DFT results

With PBE+U, we obtain for CuLaO₂ (No. 12) an atomic volume of 18.5 Å^3/atom. When CuLaO2 (R-3m) is measured, the volume is 18.10 Å³/atom (diffraction).